r2SCAN+rVV10 run on BiSbSeTe2 [R3m], sheet, 2 layers finished: mean electron mass = 0.13 m_e
TPSS run on ZrCrN2 [P-6m2, No. 187] finished: density of states within about 0.4 eV of the Fermi level = 0.539 states/eV per atom, spin polarisation near the Fermi level = 34.50 %, largest spin moment on one atom = 1.789 μB
DFT (PBEsol) run on wurtzite CdTe [P63mc], (10-10) surface, 4.0 Å film finished: calculated smallest direct gap = 1.858 eV; vs measured: CdTe (wurtzite, P63mc): band gap 1.53 eV (nanostructure, micro-photoluminescence)
DFT (PBEsol) run on TiVO4 [P-421m, No. 113] finished: bulk modulus = 234 GPa
DFT (PBE) run on ordered Ge0.5Sn0.5O2 (010) [Cmmm, No. 65], film 13.1 angstroms in thickness finished: electron affinity = 6.41 eV
DFT (PBE) run on PtCuAl4 [P4/mmm, No. 123], cadmium-for-copper substitution (Cd(Cu)), 1-in-4 replacement finished: density of states within about 0.4 eV of the Fermi level = 0.335 states/eV per atom
rVV10 run on W3Mo4 [R3m, No. 160] (remark: doubtful) finished: density of states within about 0.4 eV of the Fermi level = 0.563 states/eV per atom
DFT (PBE) run on SnSiGe2 [Pmm2] finished: density of states within about 0.4 eV of the Fermi level = 0.059 states/eV per atom, energy of mixing from SnGe and SiGe in the Pmma structure = 46.00 meV/atom
DFT (PBE) run on MgYRu (010) [Cmcm, No. 63], film 4.5 angstroms in thickness finished: calculated band gap = 0.00 eV
DFT (PBE) run on L12 PdCu3 [Pm-3m], (111) surface, 8.4 Å film (remark: doubtful) finished: density of states within about 0.2 eV of the Fermi level = 0.334 states/eV per atom
DFT-LDA run on Ag2CuAl (010) [Cm, No. 8], film 4.4 angstroms in thickness (remark: doubtful: it includes the strain energy of another functional's geometry) finished: surface energy = 1.77 J/m2
DFT (PBE) run on K5Sr2As3 [Fmmm, No. 69], selenium-for-arsenic substitution (Se(As)) (12-fold site), 1-in-9 replacement finished: lattice constant a = 7.726 Å, lattice constant b = 7.716 Å, lattice constant c = 24.90 Å, mean distance from the doped site to its 12 nearest neighbours = 3.759 Å, change in volume per atom = 0.577 %
DFT (PBEsol) run on NaLiNb2O6 [R3, No. 146], neutral niobium vacancy (V(Nb)) (site 2 of 2), periodic cell with 40 atoms finished: net spin moment of the cell = 1 μB, largest spin moment on one atom = 0.261 μB
DFT (PBE) run on TiCo6Ge6 [P6/mmm], (10-11) surface, 7.6 Å film finished: surface energy = 1.48 J/m2
r2SCAN meta-GGA run on CuAl5 [P-3m1, No. 164], neutral aluminum vacancy (V(Al)) (site 2 of 5), periodic cell with 48 atoms finished: density of states within about 0.4 eV of the Fermi level = 0.345 states/eV per atom
r2SCAN meta-GGA run on chalcopyrite CdGeAs2 [I-42d], Se substituting for As, 1 in 16 finished: lattice constant a = 5.993 Å, lattice constant c = 11.39 Å, mean distance from the doped site to its 4 nearest neighbours = 2.653 Å, change in volume per atom = 1.071 %
PET-OMat-S (machine-learned potential) run on CoNiCu (11-20) [P3m1, No. 156], film 4.9 angstroms in thickness finished: surface energy = 2.17 J/m2
vdW-DF2 run on CuO [P42/mmc], (101) surface, 5.0 Å film (remark: doubtful: it includes the strain energy of another functional's geometry) finished: surface energy = 0.64 J/m2
DFT (PBEsol) run on ordered Ga0.4Al0.6Sb (11-20) [Cm, No. 8], film 6.5 angstroms in thickness finished: surface energy = 0.63 J/m2
DFT (PBE) run on MnNiAlSi [F-43m, No. 216] finished: net moment = 0.05 μB/atom
DFT (PBEsol) run on Li3Ga2AlO6 [C2/m, No. 12] finished: lowest optical phonon at the zone centre (negative if imaginary) = 154.5 cm⁻¹, mean electronic relative permittivity = 3.527
r2SCAN+rVV10 run on 1T-HfS2 [P-3m1], sheet, 4 layers finished: electron affinity = 5.24 eV
DFT (PBE) run on AlSb [P3m1], Sn substituting for Al, 1 in 18 (remark: doubtful) finished: substitution energy = 0.95 eV
vdW-DF-cx run on Ni2CuAl3 [P4mm, No. 99], neutral copper on the aluminum site (Cu(Al)) (next to 8 Al, 1 Cu and 5 Ni), 24-atom supercell, referenced to the pure elements (remark: doubtful: it includes the strain energy of another functional's geometry) finished: defect formation energy = 0.65 eV
PBE+D3(BJ) run on zinc blende aluminum arsenide (110), film 16.2 angstroms in thickness finished: surface energy = 0.96 J/m2
DFT-LDA run on MoSeTe [R3m, No. 160] finished: mean electron mass = 0.55 m_e
DFT (PBEsol) run on ordered WGe0.75Si1.25 [Cm, No. 8], neutral silicon on the germanium site (Si(Ge)) (site 1 of 3), periodic cell with 36 atoms finished: mean outward shift of the defect site's first shell of neighbours = -0.024 Å, largest shift of a host atom = 0.029 Å
r2SCAN meta-GGA run on NaCl-type scandium monosulfide, nitrogen-for-sulfur substitution (N(S)), 1-in-16 replacement finished: substitution energy = 0.45 eV
DFT-LDA run on FeCr2S4 (iron chromium sulfide) [I41/amd, No. 141] finished: density of states within about 0.4 eV of the Fermi level = 0.579 states/eV per atom, spin polarisation near the Fermi level = 74.11 %, largest spin moment on one atom = 2.844 μB; vs measured: FeCr2S4 (Fd-3m): ordered moment 4.2 μB (powder, for Fe, neutron diffraction)
DFT (PBEsol) run on Al4As3PO16 [I-4, No. 82] finished: energy of formation = -2.20 eV/atom
PBE+D3(BJ) run on InBr3 (indium(III) bromide) [C2/m, No. 12] finished: volume = 31.5 Å³/atom; vs measured: volume 30.33 Å³/atom (diffraction)
DFT (PBEsol) run on Fe2GeSi [P21], (001) surface, 4.5 Å film finished: surface energy = 2.08 J/m2